## Ni2Cu5 in C2/m, (100) surface, 7.9 Å film
AM05 results
calculated electronic band gap: 0.0 eV

## (11-20)-oriented ZnBe₃S₂Se₂ surface in #160, 7.2 Å thick layer
HSE results
calculated electronic band gap: 3.5 eV

## NaCsF₃ in #221
GGA-PBE results
calculated electronic band gap: 0.0 eV

## (11-20)-oriented GaAl₂P₂As surface in #156, 5.9 Å thick layer
HSE06+D3(BJ) results
calculated electronic band gap: 1.1 eV

## (11-20)-oriented ordered ZnS₀.₅Te₀.₅ surface in #160, 4.1 Å thick layer
HSE06@PBE results
calculated electronic band gap: 3.5 eV
experimental value: bulk ZnS0.5Te0.5 (alloy): band gap = 2.36 eV

## ordered W₀.₅Mo₀.₅Se₂ in #12, 2D form, 2L
r²SCAN+D3(BJ) results
calculated electronic band gap: 1.4 eV
experimental value: W0.5Mo0.5Se2 (monolayer, P63/mmc): optical gap = 1.57 eV (monolayer, 300 K, photoluminescence)

## (100)-oriented tetragonal germanium oxide surface, 11.1 Å thick layer
GGA-PBE results
calculated electronic band gap: 2.1 eV
experimental value: bulk GeO2 (rutile, P42/mnm): band gap = 4.68 eV

## niobium monoarsenide (NbAs) in #109, (110) surface plane, 4.9 Å thick layer
optB88-vdW results
calculated electronic band gap: 0.0 eV
experimental value: bulk NbAs (I41md): band gap = 0 eV (metallic, no gap)

## Sn₃Ge₃Se₃Te₂S in #38
RPBE results
calculated electronic band gap: 0.0 eV

## YLaSiGeO7 in P1
HSE results
calculated electronic band gap: 6.1 eV

## Cr2Ru2N in P4/mmm
r²SCAN+rVV10 results
remark: doubtful
calculated electronic band gap: 0.0 eV

## AuTa₆Sb in #200
AM05 results
calculated electronic band gap: 0.0 eV